orthorhombic MgSiSb₂ [Pna2₁] / DFT-PBE / average volume per atom 31.4 Å³ per atom
InAlN2 [R-3m] / CHGNet 0.3.0+D3(BJ) (machine-learned potential) / average volume per atom 10.5 Å³ per atom
hexagonal InGaN₂ [P6̄m2] / DFT (LDA) / computed bandgap energy 0.00 eV; vs observed: In0.5Ga0.5N (alloy, wurtzite, P63mc): band gap = 1.75 eV (film, 295 K, optical absorption)
orthorhombic Ag₅CuSn₂ [Pmm2], -3% uniaxial strain along [100] / PBE+D3(BJ) / density of electronic states g(E) within roughly 0.2 eV on either side of the Fermi level 0.276 states/eV per atom
rhombohedral Pb₂SeTe [R3̄m] / DFT-PBE / average volume per atom 32.4 Å³ per atom
In2AlP2As [I-4m2] / DFT (r2SCAN) / Debye temperature (elastic) 328.3 K
Zr3Mo2N5 [R-3m] / DFT-PBEsol / ρ 8.108 g/cm³ / average nearest-neighbor distance 2.212 Å / lattice constant a 3.168 Å / lattice parameter c 37.87 Å / mean bond length between the Zr site and its 6 nearest neighbours 2.242 Å
triclinic K₂Li₈NbVO₁₀ [P1] / PET-OMat-S (machine-learned potential) / bulk modulus B_0 67 GPa
rhombohedral MgCdS₂ [R3m] / DFT-PBEsol / computed bandgap energy 1.83 eV
Ruddlesden-Popper Sr₂ZrO₄ [I4/mmm], at 8 GPa / MS2 / computed bandgap energy 3.57 eV
Ga2ScAlO6 [P1], +1.5% biaxial strain in the (100) plane / PBE0+D3(BJ)-ATM / computed minimum direct band gap 5.705 eV
orthorhombic In₂AlN₃ [Immm], on the lattice of Sc2AlN3 / DFT (r2SCAN) / average nearest-neighbor distance 2.111 Å / mean bond length between the In site and its 6 nearest neighbours 2.229 Å
tungsten sulfide selenide, atomically thin sheet / PBEsol+SOC / electron effective mass m* 0.38 m_0
orthorhombic ZrTaNb₂N₄ [Pmm2], -2% biaxial strain in the (001) plane / DFT-PBEsol / density of electronic states g(E) within roughly 0.2 eV on either side of the Fermi level 0.314 states/eV per atom / E_strain 18.23 meV/atom / average in-plane normal stress (+ tensile, − compressive) -14.02 GPa
CsLiO [Cmcm] / DFT-PBEsol / static dielectric constant κ 10.3
trigonal IrCu₂ [P3̄m1], -4.5% biaxial strain in the (0001) plane / DFT-PBE / computed bandgap energy 0.00 eV
monoclinic ZrSnS₄ [P2/m], +1% uniaxial strain along [001] / DFT (LDA) / average volume per atom 21.3 Å³ per atom
cubic mercury(II) telluride [F4̄3m] / DFT-PBEsol / average volume per atom 34.8 Å³ per atom; vs observed: volume = 34.01 Å³/atom (diffraction)
trigonal GeSi₄C₄Sn [P3m1], +1.6% biaxial strain in the (11-20) plane / DFT-PBE / density of electronic states g(E) within roughly 0.2 eV on either side of the Fermi level 0.148 states/eV per atom / E_strain 6.913 meV/atom / average in-plane normal stress (+ tensile, − compressive) 5.252 GPa
cubic Sc₃LaB [Pm3̄m] / MACE-MPA-0 (machine-learned potential) / bulk modulus B_0 54 GPa
rhombohedral Ni₃Fe [R3̄m], at 12 GPa / WC / computed bandgap energy 0.00 eV
monoclinic Na₂Fe₃TaO₈ [C2/m] / PBE+U / average volume per atom 12.4 Å³ per atom
InGaSSe [R3m], +1.5% uniaxial strain along [11-20] / r2SCAN+D3(BJ) / directionally averaged hole effective mass (harmonic mean) 0.315 m_0 / E_strain 1.376 meV/atom / applied uniaxial stress (σ > 0 for tension) 1.174 GPa
InAlP2 [P-4m2], -0.5% uniaxial strain along [001] / PBE0@PBE / computed bandgap energy 2.93 eV; vs observed: In0.5Al0.5P (zincblende random alloy, F-43m): smallest direct gap = 2.6 eV (film, low-temperature optical absorption)
Li16TaNbP8O [R3], +0.5% biaxial strain in the (0001) plane / DFT-PBEsol (remark: doubtful: the k-points may have missed a band edge, or a crossing of bands) / directionally averaged hole effective mass (harmonic mean) 1.104 m_0
rhombohedral BePbAs₂ [R3m], -3.6% uniaxial strain along [11-20], other dimensions held / DFT-PBE / density of electronic states g(E) within roughly 0.2 eV on either side of the Fermi level 0.133 states/eV per atom / E_strain 9.927 meV/atom / applied uniaxial stress (σ > 0 for tension) -3.613 GPa
bismuth sulphide, atomically thin sheet / DFT-PBE / ΔE_f -0.34 eV/atom
rhombohedral copper scandium oxide [R3m], on the lattice of CuGaO2 / SevenNet-l3i5 (machine-learned potential) / softest optical mode frequency at q = 0 (negative if unstable) 86.49 cm^-1
hexagonal CaAgAs [P6₃/mmc] / DFT-PBE / softest optical mode frequency at q = 0 (negative if unstable) -39.32 cm^-1
monoclinic Pt₃NiSi₄ [Pm] / DFT-PBEsol / lattice constant a 5.461 Å / b-axis length 3.527 Å / lattice parameter c 5.877 Å / ρ 11.10 g/cm³ / average nearest-neighbor distance 2.371 Å / β (conventional cell) 90.23 degrees
Ir7Pt [Cmmm], +1.2% biaxial strain in the (010) plane / DFT-PBEsol / average volume per atom 14.4 Å³ per atom
rhombohedral ScZnAlO₄ [R3m], -3.6% biaxial strain in the (0001) plane, other dimensions held / DFT (r2SCAN) / computed minimum direct band gap 4.057 eV